DFT results

Compound & Symmetry & Case & observed & Theory & Remark & Result \\
\hline
Ag2ZnSiS4 & Pc & -1.5% biaxial strain in the (010) plane & unstrained Ag2ZnSiS4 (Pc): optical gap 3.28 eV (at an unstated temperature, by diffuse reflectance spectroscopy) & HSE06 & - & calculated minimum direct band gap 3.106 eV; elastic strain energy 2.877 meV per atom; average in-plane stress (tensile positive) -1.465 GPa \\
Zn2SnSiAs4 & I-42m & -1.6% biaxial strain in the (001) plane & - & r2SCAN & - & calculated minimum direct band gap 0.503 eV \\
trigonal Ga$_3$N$_2$P & P31m & - & - & vdW-DF3-opt1 & doubtful: the gap is so narrow that the bands may be crossed or inverted & calculated minimum direct band gap 0.043 eV \\
triclinic Al$_3$GaO$_4$ & P1 & uniaxial strain ε = +2.4% along [001] & - & evGW@r2SCAN & - & calculated minimum direct band gap 5.139 eV \\